Simulation summary

- NiPtSi2 in Pmn2_1: HISS+SOC calculated band-gap energy 0.00 eV
- KYO2 in P6_3/mmc: SevenNet-l3i5 (machine-learned potential) atomic volume 16.5 Å3/atom
- Zr4NbN4 in I4/m: PBEsol lowest optical phonon frequency at Γ (imaginary shown as negative) 178.7 1/cm
- InGa7Se7S in P3m1, +3% biaxial strain in the (0001) plane: r2SCAN+D3(BJ) strain along the (0001) plane normal -1.793 %
- Co3Cu2Al in C2/m: PBEsol net spin moment 0.65 Bohr magnetons per atom
- InSeBr in P3m1: HSE06+D3 calculated band-gap energy 2.63 eV
- BaPdAgGa in R3m: WC average DOS within approximately ±0.2 eV of the Fermi level 0.578 states/eV per atom, ⟨vF⟩ 5.304 10⁵ m/s
- chalcopyrite CuGaS2 in I-42d: PBE0-1/3 calculated smallest direct gap 3.614 eV; vs measured: band gap = 2.4 eV (chalcopyrite)
- CuZnO2 in I41/amd: r2SCAN net spin moment 0.25 Bohr magnetons per atom
- V2O in P-3m1: PBEsol calculated band-gap energy 0.00 eV
- AgSnBi in P4_2/mmc: r2SCAN ρ_calc 8.788 g/cm³, mean nearest-neighbour (NN) spacing 2.990 Å
- Ba2Sr2PbGeS8 in Pm: HSE06 atomic volume 28.2 Å3/atom
- CaPdO3 in P6_3mc, on the lattice of CaNiO3: r2SCAN calculated smallest direct gap 1.673 eV
- Au2InBi in Pmmm: PET-OMat-S (machine-learned potential) enthalpy of formation -0.08 eV per atom
- Cs2BaCd2Se4 in C2/m: PET-OMat-S (machine-learned potential) atomic volume 37.0 Å3/atom
- Mn4CdGaC2 in P-6m2: MACE-MPA-0 (machine-learned potential) Voigt–Reuss–Hill shear modulus 68.75 GPa, VRH Young's modulus 168.9 GPa, C11 238.5 GPa, C12 66.69 GPa, C13 47.77 GPa, C33 156.4 GPa
- Zr3Pt in Cmcm: r2SCAN bulk elastic modulus 112 GPa
- TlSnBi in I4mm: PBEsol (remark: doubtful: the cell is unstable against strain in DFT) C11 11.58 GPa, C12 56.64 GPa, C13 36.01 GPa, C33 35.76 GPa, C44 15.62 GPa
- VGe2 in P6222: r2SCAN atomic volume 14.4 Å3/atom
- Y2Si2O7 in P21/m, +2% biaxial strain in the (001) plane, other dimensions held: HSE06 calculated band-gap energy 6.93 eV
- Mg2Cd2ZnTe5 in Cm: PBEsol ρ_calc 4.978 g/cm³, mean nearest-neighbour (NN) spacing 2.730 Å, unit-cell edge length a 14.96 Å, lattice constant b 4.510 Å, lattice constant c 11.08 Å, β (conventional cell) 119.3 deg
- Cu2ZnSiS2Se2 in Fmm2, at 12 GPa: PBEsol hole effective mass (harmonic mean over directions) 0.386 mₑ
- UAs2 in Pnma, +3.6% biaxial strain in the (100) plane: r2SCAN calculated band-gap energy 0.00 eV; vs measured: unstrained UAs2 (P4/nmm): band gap = 0 eV (a metal, no gap)
- Sc5MnPd4 in P4/mmm, spins alternating (100) planes: PBEsol (remark: doubtful) maximum site-projected spin moment 1.355 Bohr magnetons, ΔE vs. FM start 19.87 meV per Mn atom
- FeC4O4 in Ibam: rev-vdW-DF2 atomic volume 14.0 Å3/atom
- MnGeN2 in R-3m: PET-OMat-S (machine-learned potential) (remark: not the ground state) atomic volume 10.9 Å3/atom
- SiGeS4 in I-4, -3% biaxial strain in the (100) plane: HSE06+BSE exciton binding energy (lowest direct state) 0.461 eV, EX (lowest bright state) 3.410 eV, n at 589 nm including e–h interaction 2.532
- CdSr2O3 in C2/m: MACE-MPA-0 (machine-learned potential) Voigt–Reuss–Hill shear modulus 45.00 GPa, VRH Young's modulus 116.2 GPa, highest zone-center phonon frequency of the computed cell 419.1 1/cm, relative energy vs. Immm ordering 3.507 meV atom⁻¹, Voigt-Reuss-Hill Poisson ratio ν_VRH 0.291, polycrystalline P-wave velocity 5.149 km s⁻¹
- Mg2BiI in P4/mmm: HSE06 (remark: doubtful: it includes the strain energy of another functional's geometry) enthalpy of formation -0.47 eV per atom
- Cs2LiOsC6N6 in Fm-3m: PBEsol+SOC (remark: doubtful: the run may have ended in a false, metastable or unconverged electronic or spin state) net spin moment 0.03 Bohr magnetons per atom
- Bi2FeAlO6 in P4/mmm: MACE-MPA-0 (machine-learned potential) bulk elastic modulus 134 GPa
- CaHfN2 in R-3m, R-3m order: r2SCAN atomic volume 13.0 Å3/atom